DFT results

Crystal & Space group & System & Method & Result & experiment \\
\hline
TaMo4N5 & Amm2 & - & DFT (r2SCAN) & lattice constant a 2.851 Å; lattice constant b 2.878 Å; lattice constant c 24.91 Å & - \\
Al$_{4}$GaInP$_{6}$ & P3m1 & Zn$_{\mathrm{In}}$, substituted fraction x = 1/4 & DFT (r2SCAN) & lattice constant a 3.896 Å; lattice constant c 19.22 Å; mean distance from the doped site to its 4 nearest neighbours 2.354 Å; change in volume per atom -1.241 % & - \\
ScPtZn & #63 & - & DFT (r2SCAN) & lattice constant a 4.233 Å; lattice constant b 9.249 Å; lattice constant c 5.241 Å & a = 4.253, b = 9.184, c = 5.233 Å (single crystal, single-crystal X-ray diffraction, on the paper's own axes) \\
Ba3AlN3 & P63/m & In substituting for Al, 1 in 6 & DFT (r2SCAN) & lattice constant a 8.144 Å; lattice constant c 5.679 Å; mean distance from the doped site to its 3 nearest neighbours 2.108 Å; change in volume per atom 0.566 % & - \\
Sc$_{6}$P$_{3}$As$_{2}$Sb & #2 & point defect $\mathrm{Sr_{Sc}}$ (next to 2 As, 3 P and 1 Sb), 1/18 substitution & DFT (r2SCAN) & lattice constant a 3.877 Å; lattice constant b 7.832 Å; lattice constant c 8.718 Å; mean distance from the doped site to its 6 nearest neighbours 2.919 Å; change in volume per atom 2.513 % & - \\
Hf$_{6}$NiTe$_{2}$ & #157 & - & DFT (r2SCAN) & lattice constant a 7.604 Å; lattice constant c 3.665 Å & - \\
Hg$_{5}$S$_{3}$Se$_{2}$ & #5 & - & DFT (PBEsol) & lattice constant a 13.35 Å; lattice constant b 5.980 Å; lattice constant c 9.441 Å; density 7.823 g/cm³; mean distance to the nearest neighbour 2.563 Å; β of the conventional cell 134.9 ° & - \\
Ag$_{7}$Cu$_{3}$ & #123 & - & DFT (r2SCAN) & lattice constant a 2.910 Å; lattice constant c 18.37 Å; density 10.10 g/cm³; mean distance to the nearest neighbour 2.722 Å; shortest distance between two atoms 2.461 Å & - \\
Sc$_{2}$PBi & #166 & point defect $\mathrm{La_{Sc}}$, 1/14 substitution & DFT (r2SCAN) & lattice constant a 3.963 Å; lattice constant c 20.50 Å; mean distance from the doped site to its 3 nearest neighbours 2.918 Å; change in volume per atom 2.919 % & - \\
InBSb$_{2}$ & #156 & - & DFT (r2SCAN) & lattice constant a 4.113 Å; lattice constant c 7.117 Å; density 5.879 g/cm³; mean distance to the nearest neighbour 2.446 Å; shortest distance between two atoms 2.295 Å & - \\
CaNi$_{4}$Sn$_{2}$ & #140 & point defect $\mathrm{Bi_{Sn}}$, 1/8 substitution & DFT (r2SCAN) & lattice constant a 7.677 Å; lattice constant c 7.795 Å; mean distance from the doped site to its 8 nearest neighbours 2.652 Å; change in volume per atom 0.980 % & - \\
Sn3Ge11 & R3m & Si substituting for Sn (site 2 of 3), 1 in 9 & DFT (r2SCAN) & lattice constant a 4.135 Å; lattice constant c 70.96 Å; mean distance from the doped site to its 4 nearest neighbours 2.405 Å; change in volume per atom -1.587 % & - \\
TiAl$_{3}$ & #139 & point defect $\mathrm{Nb_{Al}}$ (site 3 of 5), doped with 8.33% niobium & DFT (r2SCAN) & lattice constant a 3.902 Å; lattice constant c 33.05 Å; mean distance from the doped site to its 12 nearest neighbours 2.822 Å; change in volume per atom 0.991 % & - \\
Sc5Co2As & Fmmm & - & DFT (r2SCAN) & lattice constant a 9.449 Å; lattice constant b 9.452 Å; lattice constant c 13.27 Å & - \\
Mo2C & P-31m & Fe substituting for Mo, 1 in 18 & DFT (r2SCAN) & lattice constant a 5.199 Å; lattice constant c 4.744 Å; mean distance from the doped site to its 3 nearest neighbours 2.044 Å; change in volume per atom -0.780 % & - \\
B$_{3}$N$_{2}$P & #21 & point defect $\mathrm{O_{N}}$ (site 3 of 3), 1/8 substitution & DFT (r2SCAN) & lattice constant a 3.903 Å; lattice constant b 11.71 Å; lattice constant c 4.194 Å; mean distance from the doped site to its 4 nearest neighbours 1.900 Å; change in volume per atom 3.036 % & - \\
Ga$_{3}$AlP$_{3}$Sb & #156 & - & DFT (r2SCAN) & lattice constant a 3.966 Å; lattice constant c 26.21 Å & - \\
413 MAX phase Ti$_{4}$AlN$_{3}$ & - & point defect $\mathrm{In_{Al}}$, doped with 25% indium & DFT (r2SCAN) & lattice constant a 2.989 Å; lattice constant c 23.55 Å; mean distance from the doped site to its 12 nearest neighbours 2.982 Å; change in volume per atom 1.223 % & - \\
Sc2Nb3C4 & C2/m & - & DFT (r2SCAN) & lattice constant a 10.58 Å; lattice constant b 3.180 Å; lattice constant c 7.918 Å; density 5.940 g/cm³; mean distance to the nearest neighbour 2.185 Å; β of the conventional cell 119.1 ° & - \\
In$_{4}$Ga$_{3}$AlSb$_{8}$ & #8 & point defect $\mathrm{Cd_{Ga}}$ (site 2 of 3), 1/6 substitution & DFT (r2SCAN) & lattice constant a 29.67 Å; lattice constant b 4.496 Å; lattice constant c 7.784 Å; mean distance from the doped site to its 4 nearest neighbours 2.788 Å; change in volume per atom 0.741 % & - \\
MgCu4Sn & F-43m & - & DFT (r2SCAN) & lattice constant a 6.990 Å & a = 7.044 Å (cubic, ordered Cu2Mg (C15) type, X-ray diffraction) \\
BaScCuTe$_{3}$ & #63 & - & DFT (r2SCAN) & lattice constant a 4.346 Å; lattice constant b 14.80 Å; lattice constant c 11.06 Å; density 5.869 g/cm³; mean distance to the nearest neighbour 2.818 Å; mean distance from Te to its nearest neighbour 2.623 Å & - \\
GeSiC & P1 & - & DFT (r2SCAN) & lattice constant a 3.364 Å; lattice constant b 6.095 Å; lattice constant c 8.996 Å & - \\
Pd$_{6}$SnTe$_{2}$ & #8 & point defect $\mathrm{Ti_{Sn}}$, 1/4 substitution & DFT (r2SCAN) & lattice constant a 5.720 Å; lattice constant b 5.720 Å; lattice constant c 10.74 Å; mean distance from the doped site to its 12 nearest neighbours 2.772 Å; change in volume per atom -0.829 % & - \\
K$_{2}$MnCl$_{6}$ & #225 & - & DFT (r2SCAN) & lattice constant a 9.674 Å & a = 9.645 Å (K2PtCl6 type, X-ray powder diffraction) \\
Ti$_{4}$MnSe$_{8}$ & #166 & point defect $\mathrm{Sn_{Ti}}$ (site 2 of 2), 1/16 substitution & DFT (r2SCAN) & lattice constant a 7.245 Å; lattice constant c 19.18 Å; mean distance from the doped site to its 6 nearest neighbours 2.703 Å; change in volume per atom 1.722 % & - \\
CaScCuSe$_{3}$ & #63 & point defect $\mathrm{Cd_{Cu}}$, 1/6 substitution & DFT (r2SCAN) & lattice constant a 3.913 Å; lattice constant b 13.15 Å; lattice constant c 10.26 Å; mean distance from the doped site to its 4 nearest neighbours 2.561 Å; change in volume per atom 2.057 % & - \\
FeCoPt$_{2}$ & #139 & - & DFT (r2SCAN) & lattice constant a 3.830 Å; lattice constant c 7.447 Å & - \\
Zr$_{2}$TiSnTe$_{8}$ & #10 & point defect $\mathrm{Se_{Te}}$ (next to 1 Sn, 1 Ti and 1 Zr), 1/16 substitution & r2SCAN+D3(BJ) & lattice constant a 6.544 Å; lattice constant b 8.038 Å; lattice constant c 6.906 Å; mean distance from the doped site to its 3 nearest neighbours 2.669 Å; change in volume per atom -1.086 % & - \\
B$_{7}$P$_{3}$As$_{2}$Sb$_{2}$ & #160 & point defect $\mathrm{Te_{Sb}}$ (site 2 of 2), 1/8 substitution & DFT (r2SCAN) & lattice constant a 3.407 Å; lattice constant c 58.62 Å; mean distance from the doped site to its 4 nearest neighbours 2.196 Å; change in volume per atom -0.061 % & - \\
KVS$_{2}$O$_{8}$ & #148 & point defect $\mathrm{N_{O}}$ (4-fold site), 1/32 substitution & DFT (r2SCAN) & lattice constant a 4.778 Å; lattice constant c 24.33 Å; mean distance from the doped site to its nearest neighbour 1.450 Å; change in volume per atom 1.614 % & - \\
TiTaNb$_{2}$C$_{3}$ & #160 & - & DFT (r2SCAN) & lattice constant a 3.120 Å; lattice constant c 30.23 Å & - \\